First-principles data

Q: What does r2SCAN meta-GGA give for Sr3WCr2MnCu2 in #164?
A: The energy of formation is 0.11 eV per atom.

Task: estimate the r2SCAN meta-GGA result for ErFeZn2 in #160 (remark: 4f moments left out).
Answer: net moment 0.00 μB per atom

Task: estimate the r2SCAN+rVV10 result for MgNb2RuSe6 in P2/m.
Answer: energy of formation -0.92 eV per atom

Q: What does r2SCAN meta-GGA give for SrGaRuO5 in C2/c?
A: The density is 5.44 g/cm³, the energy above competing phases is 11 meV/atom and the cohesive energy is 5.15 eV/atom.

Task: estimate the r2SCAN+rVV10 result for RhSb in #62 (no spin).
Answer: volume 18.4 Å³ per atom
Experimentally, RhSb (Pnma) has a volume of 18.26 Å³/atom (diffraction).

Q: What does r2SCAN+rVV10 give for MnWSiS6 in #6?
A: The density is 4.65 g/cm³, the energy above competing phases is 41 meV/atom and the cohesive energy is 4.69 eV/atom.

Task: estimate the r2SCAN meta-GGA result for ScTi2N in #65.
Answer: bulk modulus 126 GPa

Q: What does r2SCAN+U give for ZnMn4O5(001) in #87?
A: The surface energy is 0.79 J/m².

Q: What does r2SCAN+DMFT at 600 K with a fixed double counting, paramagnetic give for Fe7Co3Al10 in #10?
A: The paramagnet's gap by DMFT is 0.0 eV, the largest instantaneous local moment along one axis by DMFT is 1.96 μB and the paramagnet's largest lasting local moment along one axis by DMFT is 1.33 μB.

Q: What does r2SCAN+rVV10 give for BiSnCl5 in #4?
A: The energy of formation is -1.21 eV per atom.

Q: What does r2SCAN meta-GGA give for the (001) surface of Ta3BN in Cmcm?
A: The surface energy is 2.86 J/m².

Task: estimate the an optimally tuned hybrid with spin-orbit coupling result for BaO in Amm2.
Answer: calculated band gap 2.87 eV
Experiment gives BaO (rocksalt, Fm-3m) a band gap of 4.0 eV.

Q: What does r2SCAN meta-GGA give for hafnium(IV) nitride in #62?
A: The net moment is 0.00 μB per atom.

Task: estimate the r2SCAN meta-GGA result for RbBa3CrTiRu2O12 in #67.
Answer: density 6.56 g/cm³, energy above competing phases 72 meV/atom and cohesive energy 5.45 eV/atom

Q: What does r2SCAN+rVV10 give for ScSn3Bi5 in #156?
A: The energy of formation is -0.07 eV per atom.

Task: estimate the HSE06 hybrid DFT result for Sb(BF4)F4 in #63.
Answer: calculated least direct gap 7.03 eV

Q: What does r2SCAN meta-GGA give for Pa2AlC2 in #129?
A: The net moment is 0.00 μB per atom.

Task: estimate the r2SCAN+U result for BeTi2O4 in P21/c.
Answer: volume 9.9 Å³ per atom

Task: estimate the r2SCAN+rVV10 result for Co5SiP2 in P-3m1.
Answer: density 7.14 g/cm³, energy above competing phases 257 meV/atom, cohesive energy 4.83 eV/atom and states at Fermi level 0.46 per eV per atom

Task: estimate the r2SCAN meta-GGA result for Ta2MoC2 in #160.
Answer: net moment 0.00 μB per atom

Q: What does r2SCAN+rVV10 give for SiAs2S5 in #19?
A: The calculated band gap is 2.40 eV.

Task: estimate the r2SCAN+rVV10 result for SnIrTeSe6 in #2.
Answer: volume 27.5 Å³ per atom

Task: estimate the r2SCAN meta-GGA result for BaSr7Ti4Tc4O24 in #123.
Answer: bulk modulus 189 GPa

Task: estimate the r2SCAN+rVV10 result for Cs2ErInBr6 in I4/m (remark: 4f moments left out).
Answer: net moment 0.00 μB per atom